Calculated properties

* CaPd3O4 in Pm-3n, no. 223: HSE06 hybrid DFT calculated lowest direct bandgap 0.34 eV; vs expt.: band gap 0.25 eV (cubic NaPt3O4-type, ceramic, transport measurements)
* CuIn3P2Te2 in P-4m2, no. 115: r²SCAN+rVV10 bulk modulus K 61 GPa
* Zr3Be2Ge2 in Immm: DFT (PBEsol) resistivity of a square wire of width 8 nm at 300 K 24.5 μΩ cm
* Li6C3Cl2 in P2_1/c, no. 14, temperature: 300: HSE06 hybrid DFT κL,c (300 K, BTE, HSE06) 1.99 W/(m K)